K3LaP2S8 (P21/c): theory against experiment

### Volume
| source | value | notes |
|---|---|---|
| r²SCAN+rVV10 | 25.97 Å³/atom | calculated |
| lab | 26.36 Å³/atom | 168 K, diffraction |